First-principles data

We ran r2SCAN meta-GGA on ZnSnGePAs (P1, triclinic) and found that its average volume per atom is 22 Å³/atom.
When lanthanum praseodymium copper oxide (LaPrCu2O6) (R-3, rhombohedral) (superlattice, 2/2 stacking) is calculated with PBEsol+DMFT, the largest long-lived d-shell local moment in the paramagnetic state is 0.120 μ_B, the largest instantaneous d-shell magnetic moment is 0.941 μ_B and the mass enhancement m*/m is 1.326.
We ran optB86b-vdW on Zr4CuP (P4/mcc) (remark: doubtful: it includes the strain energy of another functional's geometry) and found that its E_form is -0.6 eV/atom.
We ran DFT (PBEsol) on a sheet of lead zinc selenide (PbZnSe2) (bilayer, one layer rotated by 180°, Se at the hollow site) and found that its density of states N(E) averaged over approximately EF ± 0.2 eV is 0.397 states/eV per atom.
We ran HSE06 hybrid DFT on Ti2Pt3 intermetallic (Cmcm, orthorhombic) and found that its density of states N(E) averaged over approximately EF ± 0.4 eV is 0.427 states/eV per atom.
When Ba2AlGaSn2H2 (P3m1, trigonal) (superlattice, 1/1 stacking) is calculated with r²SCAN+D3(BJ), the hole effective mass (harmonic mean over directions) is 0.125 m₀.
We ran r2SCAN meta-GGA on V5Pd intermetallic (P4/mmm, tetragonal) (remark: doubtful: two programs disagree under PBEsol) and found that its index of refraction at 589 nm is 3.105, its optical constant k at λ = 589 nm is 3.720 and its optical constant k at λ = 193 nm is 2.326.
When Ti6TaNb intermetallic (P2_1/m, monoclinic) (superlattice, 2/2 stacking) is calculated with TASK, the density of states N(E) averaged over approximately EF ± 0.4 eV is 1.105 states/eV per atom.
When MoPt (Pmma) is calculated with r2SCAN meta-GGA, the theoretical electronic band gap is 0.0 eV.
We ran HSE06 hybrid DFT on ZnSiPSb (Cc, monoclinic) and found that its average volume per atom is 23 Å³/atom.
When MgTaPtAu (P4mm) (1 + 1 superlattice) is calculated with MACE-MPA-0 (machine-learned potential), the bulk modulus B0 is 135 GPa.
We ran PET-OMat-S (machine-learned potential) on alpha-diplatinum silicide and found that its E_form is -0.7 eV/atom. When it is measured, the formation enthalpy is -190 kJ/mol (298.15 K, calorimetry).
When Nb2SnSiAs2 (P-4m2, tetragonal) (superlattice, 1/1 stacking) is calculated with r2SCAN meta-GGA, the E_form is -0.4 eV/atom.
When titanium rhodium silicide (TiRh2Si) (I4/mmm, tetragonal) is calculated with v2-sregTM, the density of states N(E) averaged over approximately EF ± 0.4 eV is 0.510 states/eV per atom.
We ran vdW-DF-cx on NbCd3 intermetallic (Pm-3m, cubic) and found that its density of states N(E) averaged over approximately EF ± 0.4 eV is 0.481 states/eV per atom.
We ran PET-OMat-S (machine-learned potential) on Sc4As2BiSb (R-3m, rhombohedral) (superlattice, 2/2 stacking) and found that its E_form is -1.1 eV/atom.
We ran rigid-ion Morse (force field) on barium strontium oxide (BaSrO2) (P-6m2, hexagonal) (superlattice, 1/1 stacking) and found that its bulk modulus B0 is 63 GPa.
We ran HSE06 hybrid DFT on Ir2Rh4Al3Ga3 intermetallic (Pmmm, orthorhombic) (superlattice, 1/1 stacking) and found that its theoretical electronic band gap is 0.0 eV.
We ran r2SCAN meta-GGA on strontium cerium zirconium nitride (Sr2CeZrN4) (P2/m, monoclinic) (superlattice, 1/1 stacking) and found that its E_form is -1.5 eV/atom.
We ran r2SCAN meta-GGA on GdLuTi4Ir4 intermetallic (P4/mmm, tetragonal) (superlattice, 1/1 stacking) and found that its density of states N(E) averaged over approximately EF ± 0.4 eV is 0.794 states/eV per atom, its DOS spin polarization near EF is 2.41 % and its highest spin magnetic moment among all atomic sites is 7.330 μ_B.
When Pd2AuSn (Fm-3m) is calculated with PET-MAD-S 1.6 (machine-learned potential), the E_form is -0.4 eV/atom.
We ran DFT (PBEsol) on RbHTe (P2_1/m, monoclinic) and found that its hole effective mass (harmonic mean over directions) is 0.625 m₀.
When LaAsTe (Pnma, orthorhombic) is calculated with r2SCAN meta-GGA, the average volume per atom is 29 Å³/atom. Experiment gives it a volume of 28.05 Å³/atom (153 K, diffraction).
When AgAuCu4 intermetallic (Amm2, orthorhombic) (superlattice, 1/1 stacking) is calculated with MACE-MPA-0 (machine-learned potential), the average volume per atom is 14 Å³/atom.